First-principles data

Compound & Symmetry & measured & Functional & B_0 [GPa] \\
\hline
Sb₂S₃ (diantimony trisulfide) & R3̄m, no. 166 & Sb2S3 (Pnma): bulk modulus = 27.2 GPa (300 K, synchrotron powder XRD) & DFT-LDA & 50 \\